| Compound | Space group | System | experiment | Theory | Remark | Result |
|---|---|---|---|---|---|---|
| Ag2Ba2SeTeF2 | P4mm, No. 99 | biaxially strained by +3% in the (100) plane, cell otherwise fixed | - | DFT-r2SCAN | without LO-TO splitting | highest phonon wavenumber at q = 0 (without LO–TO splitting) 240 cm⁻¹ |
| ZnCuNiTi | F-43m, No. 216 | - | - | DFT-PBEsol | - | elastic stiffness coefficient c44 97.42 GPa; polarization-averaged intraband plasma energy 3.988 eV; (ρλ)_avg over directions 9.960 10⁻¹⁶ Ω m²; Voigt-Reuss-Hill Poisson ratio ν_VRH 0.347; polycrystalline longitudinal sound velocity 5.520 km s⁻¹; speed of sound (shear waves, polycrystal) 2.672 km s⁻¹ |
| Y3SrSi4 | Cm, No. 8 | - | - | PET-OMAD-S (machine-learned potential) | - | atomic volume 22 Å^3/atom |
| α-strontium aluminate | - | - | formation enthalpy -2338.9 kJ/mol (298 K) | DFT (LDA) | doubtful: it includes the strain energy of another functional's geometry | enthalpy of formation -3.4 eV atom⁻¹ |
| 2H-CuScO2 | P63/mmc, No. 194 | ε_[1-100] = -3%, uniaxial | unstrained CuScO2 (P63/mmc): volume 12.74 Å³/atom (290 K, diffraction) | DFT (LDA) | - | atomic volume 12 Å^3/atom |
| GaCo2Ge | Fm-3m, No. 225 | - | - | TM | - | atomic volume 12 Å^3/atom |
| Co4RhNb | F-43m, No. 216 | - | - | DFT-r2SCAN | - | magnetic moment per atom 1.2 μB/atom |
| ZnNiLa2 | R3m, No. 160 | - | - | r2SCAN+SOC | - | theoretical band gap Eg 0.0 eV |
| SeF4 (selenium tetrafluoride) | P21, No. 4 | - | - | HSE06+D3(BJ) | doubtful: this method may have relaxed the cell to another structure than the given one; without LO-TO splitting | highest phonon wavenumber at q = 0 (without LO–TO splitting) 751 cm⁻¹ |
| fluorite-type tin dioxide | Fm-3m, No. 225 | - | SnO2 (tetragonal, P42/mnm): formation enthalpy -577.63 kJ/mol (298 K) | SCAN | - | enthalpy of formation -1.7 eV atom⁻¹ |
| BeCaBaSb2 | Cmc21, No. 36 | - | - | SevenNet-0 (machine-learned potential) | - | enthalpy of formation -0.7 eV atom⁻¹ |
| GaPdBaSi2 | I4mm, No. 107 | - | - | DFT-PBEsol | - | lowest optical phonon frequency at Γ (imaginary shown as negative) 87.00 cm⁻¹; phonon-limited basal-plane resistivity at 300 K 31.48 micro-ohm cm; phonon contribution to the c-axis resistivity at 300 K 25.89 micro-ohm cm; EPC constant λ 0.488; electron mean free path λ (300 K) 7.716 nm |
| Ga2InScN4 | P2/m, No. 10 | +3% uniaxial deformation along [001], cell otherwise fixed | - | DFT-PBEsol | - | strain energy per atom 10.29 meV/atom; stress along the uniaxial loading direction (positive for tension) 10.65 GPa |
| Zn2Ti3Si | P4/mmm, No. 123 | - | - | DFT-HSE06 | doubtful: it includes the strain energy of another functional's geometry | enthalpy of formation -0.3 eV atom⁻¹ |
| AuLi2Cl | Fm-3m, No. 225 | - | - | EV93 | - | average electron effective mass 0.26 m_0 |
| AuRu2Sc3 | P4/mmm, No. 123 | - | - | DFT-PBEsol | - | lowest optical phonon frequency at Γ (imaginary shown as negative) 80.76 cm⁻¹; phonon contribution to the c-axis resistivity at 300 K 7.623 micro-ohm cm; EPC constant λ 0.157; electron mean free path λ (300 K) 19.25 nm |